| crystal | space group | case | functional | cell volume per atom [Å³/atom] | measured |
|---|---|---|---|---|---|
| Ag3Sb | No. 221 | at 5 GPa | PET-OMat-S (machine-learned potential) | 19 | Ag3Sb (Pmm2) at ambient pressure: volume = 18.93 Å³/atom (diffraction) |
| CuInAsCl | No. 24 | +2% biaxial strain in the (100) plane | DFT-PBEsol | 24 | - |